Calculated properties

Experimentally, GeI4 (Pa-3) has a volume of 42.02 Å³/atom (diffraction). Calculations on GeI₄ (germanium tetraiodide) (P-43m) with r²SCAN+D3(BJ) (remark: doubtful) yield a cell volume per atom of 45.2 Å^3/atom.

With GGA-PBE, we obtain for ErCo₄B₄ (P4₂/nmc) a cell volume per atom of 9.6 Å^3/atom.

With GGA-PBE, we obtain for Zr₄CdAlC₂ (P-6m2) (under biaxial strain of +1.5% in the (0001) plane) a cell volume per atom of 18.3 Å^3/atom.

Calculations on WMoO₆ (Pm) with LDA+U yield a cell volume per atom of 12.0 Å^3/atom.

Calculations on luzonite Ga3AlAs4 (P-43m) (at 6 GPa) with GGA-PBEsol yield a cell volume per atom of 21.2 Å^3/atom.

Calculations on AgIn (Pm-3m) with PBEsol+D3(BJ) yield a cell volume per atom of 18.8 Å^3/atom.

Calculations on InGaS₂ (P6₃mc) with SevenNet-l3i5+D3(BJ) (machine-learned potential) yield a cell volume per atom of 24.0 Å^3/atom.

With rigid-ion Morse (force field), we obtain for BaSrSnTiO₆ (Pmmm) (uniaxial [001] strain of +1%) a cell volume per atom of 13.2 Å^3/atom.

Calculations on ZrNb3O8 (Pmm2) with GGA-PBEsol yield a cell volume per atom of 18.6 Å^3/atom.

Experiment gives unstrained PbZrS3 (Pnma) a volume of 23.63 Å³/atom (diffraction). With GGA-PBE, we obtain for PbZrS3 (Pnma) (-3.6% biaxial strain in the (010) plane) a cell volume per atom of 23.6 Å^3/atom.

With GGA-PBE, we obtain for wolframite-type scandium tantalate a cell volume per atom of 11.9 Å^3/atom.

Experimentally, CsAuI3 (I4/mmm) has a volume of 41.49 Å³/atom (297 K, diffraction). Calculations on tetragonal CsAuI₃ (I4/mmm) with MACE-MPA-0 (machine-learned potential) yield a cell volume per atom of 45.7 Å^3/atom.